Task: estimate the HISS result for monoclinic CaO<sub>6</sub>Sr<sub>2</sub>W (at the r2SCAN geometry).
Answer: computed bandgap 5.37 eV
Measurements on it find a band gap of 3.6 eV (powder, diffuse reflectance).

Q: What does r2SCAN+U, with Eu³⁺ and U = 5 eV give for zircon-type EuO<sub>4</sub>V (at the r2SCAN geometry)?
A: The computed bandgap is 2.36 eV.

Q: What does PBE0 give for Mn<sub>3</sub>S<sub>12</sub>Sb<sub>4</sub>Sm<sub>2</sub> (C2/m, no. 12) (remark: 4f levels left out)?
A: The computed bandgap is 2.45 eV.
Experimentally, it has an optical gap of 1.5 eV.

Q: What does r2SCAN0 give for NaCl-type CsF?
A: The computed bandgap is 8.46 eV.
Experimentally, it has a band gap of 9.9 eV.

Task: estimate the BLYP result for CeP<sub>12</sub>Ru<sub>4</sub> (Im-3, no. 204).
Answer: computed bandgap 0.16 eV
As measured, it has a band gap of 0.08 eV (filled skutterudite, NMR).

Task: estimate the hybrid DFT (HSE06) result for scheelite-type CaMoO4 (I41/a).
Answer: computed bandgap 5.07 eV
Measurements on it find a band gap of 3.87 eV (powder, optical band gap).

Task: estimate the HSE06+D3 result for LaSbS2Br2 (P21/c).
Answer: computed bandgap 2.97 eV

Q: What does r2SCAN0 give for CaO<sub>6</sub>V<sub>2</sub> (C2/m, no. 12) (at the r2SCAN geometry)?
A: The computed bandgap is 5.54 eV.

Q: What does HISS give for Br<sub>5</sub>Pb<sub>2</sub>Rb (I4/mcm, no. 140) (at the r2SCAN+rVV10 geometry)?
A: The computed bandgap is 4.13 eV.
In the lab, Br5Pb2Rb (I4/mcm) shows an optical gap of 3.51 eV (tetragonal layered, powder, optical absorption spectroscopy).

Q: What does HSE06 with spin-orbit coupling give for wurtzite-stannite CdCu<sub>2</sub>S<sub>4</sub>Si (at the r2SCAN geometry)?
A: The computed bandgap is 2.33 eV.
Experimentally, it has a band gap of 2.45 eV (orthorhombic).

Task: estimate the HSE06+D3 result for In<sub>2</sub>Na<sub>2</sub>S<sub>6</sub>Si (Cc, no. 9).
Answer: computed bandgap 3.50 eV
Experimentally, In2Na2S6Si (Cc) has a band gap of 3.27 eV (monoclinic).

Task: estimate the HSEsol result for olivine-type LiMgO<sub>4</sub>P.
Answer: computed bandgap 7.63 eV